Computed values

- rhombohedral NbMo in R-3m: PBE+D2 calculated bandgap energy 0.0 eV
- orthorhombic ordered Hf0.5Ti0.5Si in Cmmm: LAK ΔEf -0.3 eV per atom
- tetragonal Ba2SnTiO6 in P4/mmm, +0.5% uniaxial strain along [100]: DFT-PBEsol ΔE vs. the undeformed cell 0.211 meV per atom, uniaxial tensile stress (negative in compression) 1.194 GPa
- monoclinic WTi3Si2V2 in Pm: MACE-MPA-0 (machine-learned potential) (remark: doubtful) Voigt–Reuss–Hill shear modulus 47.27 GPa, E_VRH 128.2 GPa, Poisson's ratio (Voigt–Reuss–Hill average) 0.356, polycrystalline longitudinal sound velocity 5.550 km/s, transverse elastic wave velocity in the polycrystal 2.626 km/s, elastic Debye temperature θD 359.1 K
- tetragonal MnFePt6 in P4/mmm, +1% biaxial strain in the (100) plane: DFT-PBEsol highest spin moment of any atom 3.744 μB
- monoclinic AlZrTaC3 in C2: DFT-PBE DOS near EF (about ±0.4 eV) 0.181 states/eV per atom
- Pd5InP in P4/mmm: DFT-PBE unit cell dimension a 3.981 Å, c 7.020 Å, mass density 10.12 g/cm3, mean NN distance 2.545 Å [measured: a = 3.93, c = 6.927 Å (powder, Rietveld refinement)]
- rhombohedral InAlPBi in R3m, -3% biaxial strain in the (0001) plane: MACE-MPA-0 (machine-learned potential) ΔE vs. the undeformed cell 15.46 meV per atom, average of the two in-plane principal stresses (tension taken as positive) -2.855 GPa
- BaAl2SnO6 in I-42m: PBE0@PBE calculated bandgap energy 3.0 eV
- hexagonal thallium bismuth disulfide in P63/mmc: SevenNet-0 (machine-learned potential) bulk modulus B 36 GPa [measured: TlBiS2 (R-3m): bulk modulus = 37.6 GPa]
- Pb2SnS2Te in I4mm: PET-OMAD-S (machine-learned potential) volume 29 A^3/atom
- monoclinic aluminium antimonide in Cm, started as P1: DFT (LDA) volume 23 A^3/atom [measured: AlSb (F-43m): volume = 28.86 Å³/atom (diffraction)]